Computed values

Within DFT (r2SCAN), MgNa2C4 (P42/nnm) is found to have a calculated band gap of 4.4 eV.
Within r2SCAN+U, CrFeCa2O6 (P21/c) is found to have a magnetic moment of 0.0 μB/atom.
Within DFT (r2SCAN), MoNaN2 (P63/mmc) is found to have a magnetic moment of 0.1 μB/atom.
double perovskite RuNiLa2O6 was studied in r2SCAN+U, where its density equals 7.19 g/cm³ and its energy above competing phases equals -17 meV/atom.
When VSe (P63/mmc) is measured, the volume is 16.59 Å³/atom (diffraction). VSe (P63/mmc) was studied in hybrid DFT (HSE06), where its volume equals 19 Å³/atom.
Within DFT (r2SCAN), Li2Na2Si3O8 (I-4) is found to have a formation energy of -2.6 eV/atom.
Within DFT (r2SCAN), LuZr5Ga4 (P4/m) is found to have a formation energy of -0.6 eV/atom.
Within DFT (r2SCAN), CdPd2Sr (R-3m) is found to have a density of 8.12 g/cm³, an energy above competing phases of -15 meV/atom, a cohesive energy of 3.37 eV/atom and a states at Fermi level of 0.34 per eV per atom.
Within DFT-PBE, CrK2Se2 (Cmc21) is found to have a calculated least direct gap of 1.05 eV.
LuB3C (Cmmm) was studied in DFT (r2SCAN), where its magnetic moment equals 0.0 μB/atom.
Ba2SrSnSe4 (R-3m) was studied in r2SCAN+rVV10, where its formation energy equals -1.9 eV/atom.
BaSbCl (Pnma) was studied in DFT-PBE, where its density equals 4.99 g/cm³, its energy above competing phases equals 3 meV/atom, its cohesive energy equals 3.69 eV/atom and its states at Fermi level equals 0.01 per eV per atom.
Within r2SCANh, Tl2WO4 (Fd-3m) is found to have a volume of 19 Å³/atom.
Experiment gives K2S2O7 (C2/c) a volume of 14.95 Å³/atom (diffraction). Within DFT (r2SCAN), K2S2O7 (P1) is found to have a volume of 16 Å³/atom.
Within DFT (r2SCAN), SiH3F (Cmc21) is found to have a volume of 14 Å³/atom.
Rb2NaMoF6 (Fm-3m) was studied in DFT (r2SCAN), where its largest atomic moment equals 1.70 μB, its magnetisation equals 0.00 T and its lead of parallel spins over the best other order equals 0.0 meV per magnetic atom.